{"compound": "Co2FeGa", "space_group": "P4/mmm", "experiment": "Co2FeGa (Fm-3m): band gap 0 eV (metallic, no gap)", "method": "HISS", "calculated energy band gap [eV]": 0.00}
{"compound": "CN2Nb2Ti", "space_group": "Cm", "method": "HSE06", "calculated energy band gap [eV]": 0.00}
{"compound": "PtWZr6", "space_group": "I4/mmm", "method": "vdW-DF-cx", "calculated energy band gap [eV]": 0.00}
{"compound": "Ag2PdPt5", "space_group": "Immm", "system": "[001] axis strained uniaxially by +1.6%", "method": "HISS", "calculated energy band gap [eV]": 0.00}